DFT results

With PBE, we obtain for CdZn2Al2O6 in R3m a density of 5.182 g/cm³, a mean NN distance of 1.965 Å, a cell length a of 3.173 Å, a unit-cell parameter c of 43.35 Å and an average distance from the Al site to its first coordination shell of 1.966 Å.
With PBEsol, we obtain for CuIn in R-3m, rhombohedral a calculated VBM–CBM gap of 0.00 eV.
With LDA, we obtain for Ti2GeSi3 in C222 a calculated VBM–CBM gap of 0.00 eV.
With r²SCAN, we obtain for AsBa3O8P in R3m, rhombohedral a direction-averaged hole mass mh (harmonic mean) of 2.718 m₀.
Calculations on a 2D slab of ordered In0.5Ga0.5Te with PBEsol yield a calculated lowest direct band-gap energy E_dir of 1.351 eV.
Calculations on Be3CdO4 in I-42m with PBE yield a VRH shear modulus G of 79.30 GPa, a VRH-averaged elastic modulus E of 205.4 GPa, an elastic constant C11 of 264.4 GPa, an elastic constant C12 of 128.2 GPa and an elastic constant C13 of 132.3 GPa.
With PBE, we obtain for ClO4Tl in F-43m, cubic (+2.25% biaxial strain parallel to (110)) a strain energy per atom of 0.458 meV/atom and an average in-plane stress (tensile positive) of 0.365 GPa.
Calculations on InO7Si2Y in C2, monoclinic with GW (G0W0@PBE) yield a calculated VBM–CBM gap of 5.87 eV.
With PBEsol, we obtain for GeLa2O6Pb in P4/mmm, tetragonal a density of 7.640 g/cm³, a mean NN distance of 2.155 Å, a cell length a of 4.176 Å, a unit-cell parameter c of 8.148 Å and an avg. NN distance at the Pb site (6 neighbors) of 2.138 Å.
With PBE, we obtain for TiSiO4 in C2 an electron effective mass of 3.07 m₀.
Calculations on GaMn3 in Pm-3m, cubic with PBE yield an electronic DOS in a window of about ±0.2 eV centered on the Fermi energy of 1.375 states/eV per atom, an average electron speed at the Fermi level of 2.074 10⁵ m/s, a spin polarization P close to the Fermi level of 47.11 % and a largest atomic spin magnetic moment of 1.496 μB. As measured, GaMn3 (I4/mmm) has an ordered moment of 3 μB (powder, for Mn, neutron diffraction).
Calculations on MgZnSi2N4 in P21 with PBE yield a volume of 10.7 Å3/atom.